First-principles data

| compound | space group | system | method | remark | result | measured |
|---|---|---|---|---|---|---|
| orthorhombic Mg2NiS4 | Imma | - | GGA-PBEsol | - | enthalpy of formation -0.76 eV per atom | - |
| rhombohedral ordered GeS0.5Se0.5 | R3m | - | HISS+SOC | - | calculated min. direct gap 1.679 eV | GeS0.5Se0.5 (alloy, Pnma): smallest direct gap = 1.38 eV (polarised absorption and photoreflectance) |
| WSe2 | Pmn21 | at 8 GPa | PET-OMAD-S (machine-learned potential) | doubtful: it includes the strain energy of another functional's geometry | enthalpy difference with respect to the P-6m2 structure 45.14 meV per atom | - |
| CaAgBi | P4/nmm | - | PET-OMat-S (machine-learned potential) | - | enthalpy of formation -0.53 eV per atom | - |
| Hf2TeOH2Br2 | Pm | - | MGGAC | - | median ħω of optical transitions 6.149 eV | - |
| hexagonal Y4InGaN2 | P-6m2 | - | GGA-PBEsol | - | V/N 19.9 Å³/atom | - |
| anti-CdCl2-type Cs2O | R-3m | - | r²SCAN | - | enthalpy of formation -1.14 eV per atom | formation enthalpy = -346 kJ/mol, or -1.195 eV/atom (hexagonal, 298 K) |
| LiMgCoPb | F-43m | - | r²SCAN | doubtful | net magnetic moment μ 0.42 μ_B/atom | - |